Within r2SCAN meta-GGA, Ag5O2 (R-3m) is found to have an enthalpy of formation of 0.0 eV per atom.
Within r2SCAN+rVV10, GeSb2Se4 (R-3m, rhombohedral) is found to have an enthalpy of formation of -0.2 eV per atom.
Within r2SCAN+rVV10, AuNaTe (P21/m, monoclinic) is found to have an enthalpy of formation of -0.6 eV per atom.
Within r2SCAN meta-GGA, InMg3 (Cmmm, orthorhombic) is found to have an enthalpy of formation of -0.1 eV per atom.
Na3N6F (Immm, orthorhombic) was studied in HSE06 hybrid DFT, where its enthalpy of formation equals -0.5 eV per atom.
Ag2Mg2CaGe3 (P-4m2, tetragonal) was studied in r2SCAN meta-GGA, where its enthalpy of formation equals -0.3 eV per atom.
Within r2SCAN meta-GGA, PaBiO4 (Pnna, orthorhombic) is found to have an enthalpy of formation of -2.8 eV per atom.
Within r2SCAN meta-GGA, CaMgGe2N4 (I-4) is found to have an enthalpy of formation of -0.7 eV per atom.
β-GaSe (P63/mmc) was studied in r2SCAN+rVV10, where its enthalpy of formation equals -0.7 eV per atom. As measured, GaSe (phase not stated) has a formation enthalpy of -35 kcal/mol (298 K, combustion calorimetry).
Within r2SCAN meta-GGA, CuPdLiSi (F-43m, cubic) is found to have an enthalpy of formation of -0.4 eV per atom.
NH4Na2I3 (Imm2, orthorhombic) was studied in r2SCAN meta-GGA, where its enthalpy of formation equals -0.9 eV per atom.
RuMoGe (Pnma, orthorhombic) was studied in r2SCAN meta-GGA, where its enthalpy of formation equals -0.1 eV per atom.
Within r2SCAN+rVV10, HfK2P2 (Ibam, orthorhombic) is found to have an enthalpy of formation of -0.8 eV per atom.
Within r2SCAN meta-GGA, CsGaO2 (Cm) is found to have an enthalpy of formation of -2.0 eV per atom.
ZnSeO3 (Pnma, orthorhombic) was studied in HSE06 hybrid DFT, where its enthalpy of formation equals -1.0 eV per atom. In the lab, ZnSeO3 (β) shows a formation enthalpy of -652.7 kJ/mol, or -1.353 eV/atom (298 K, approximate, derived from dissolution enthalpy, acid solution calorimetry).
Within r2SCAN meta-GGA, TeF4 (P212121, orthorhombic) is found to have an enthalpy of formation of -2.2 eV per atom. In experiments on TeF4 (P212121), the formation enthalpy is -2.1396 eV/atom (298 K).
La2BCN (I4mm, tetragonal) was studied in r2SCAN+rVV10, where its enthalpy of formation equals -0.9 eV per atom.
Within HSE06 hybrid DFT, SrCaCdBiAs (Cmc21) is found to have an enthalpy of formation of -0.9 eV per atom.
Ti2Ba3O7 (Fmm2, orthorhombic) was studied in r2SCAN meta-GGA, where its enthalpy of formation equals -3.3 eV per atom.
CrSiP (C2/m, monoclinic) was studied in r2SCAN meta-GGA, where its enthalpy of formation equals -0.2 eV per atom.
Pb2Ag4Ca3 (P-6m2, hexagonal) was studied in r2SCAN meta-GGA, where its enthalpy of formation equals -0.4 eV per atom.
La4CH2Br2 (R-3m, rhombohedral) was studied in r2SCAN meta-GGA, where its enthalpy of formation equals -1.1 eV per atom.
Within DFT (PBE), Ti3Be2N4 (R-3m, rhombohedral) is found to have an enthalpy of formation of -1.2 eV per atom.
Within r2SCAN meta-GGA, Bi7PdNa8Sb2 (P4/mmm, tetragonal) is found to have an enthalpy of formation of -0.4 eV per atom.
CrB-type SrSi was studied in r2SCAN meta-GGA, where its enthalpy of formation equals -0.5 eV per atom. Experimentally, SrSi (Cmcm) has a formation enthalpy of -103.4 kJ/mol, or -0.5358 eV/atom (powder, 298 K, Knudsen effusion mass spectrometry and weight loss).
Mg6CoGe2H6 (Immm) was studied in r2SCAN meta-GGA, where its enthalpy of formation equals -0.3 eV per atom.
K3Nb3O12B2 (P31m, trigonal) was studied in r2SCAN+rVV10, where its enthalpy of formation equals -2.8 eV per atom.
Within r2SCAN meta-GGA, NaOCN (R3m) is found to have an enthalpy of formation of -1.0 eV per atom. Experiment gives NaOCN (R3m) a formation enthalpy of -1.05 eV/atom (298.15 K, critically evaluated thermochemical data).
Within DFT-LDA, TlNaI2 (I4/mcm, tetragonal) is found to have an enthalpy of formation of -0.9 eV per atom.
Within r2SCAN meta-GGA, PbAuRa2 (Fm-3m, cubic) is found to have an enthalpy of formation of -0.6 eV per atom.
Within r2SCAN+rVV10, Hf2GeTeSe (R3m, rhombohedral) is found to have an enthalpy of formation of -1.0 eV per atom.
TaNiH2 (Cmcm) was studied in r2SCAN meta-GGA, where its enthalpy of formation equals -0.2 eV per atom.